gallium(III) antimonide (P4/mmm); GGA-PBEsol; enthalpy of formation 0.14 eV atom⁻¹; vs lab value: GaSb (F-43m): formation enthalpy = -41.9 kJ/mol
kyanite (Al2SiO5); r2SCAN meta-GGA (remark: doubtful: it includes the strain energy of another functional's geometry); enthalpy of formation -3.25 eV atom⁻¹; vs lab value: formation enthalpy = -2593.1 kJ/mol (kyanite, 298 K)
Ta5Al2C3 (R-3m); GGA-PBEsol (remark: doubtful: it includes the strain energy of another functional's geometry); enthalpy of formation -0.61 eV atom⁻¹
PbMn4SeTe4 (R3m); MACE-MPA-0 (machine-learned potential); enthalpy of formation -0.20 eV atom⁻¹
BaSrHf2O6 (P4/mmm); DFT-LDA (remark: doubtful: it includes the strain energy of another functional's geometry); enthalpy of formation -3.88 eV atom⁻¹
NiAl2 (Immm); GGA-PBE; enthalpy of formation -0.40 eV atom⁻¹
ZrSi3O8 (C2/m); SevenNet-0 (machine-learned potential); enthalpy of formation -2.68 eV atom⁻¹
Ge5C3 (P-43m); MACE-MPA-0 (machine-learned potential); enthalpy of formation 0.51 eV atom⁻¹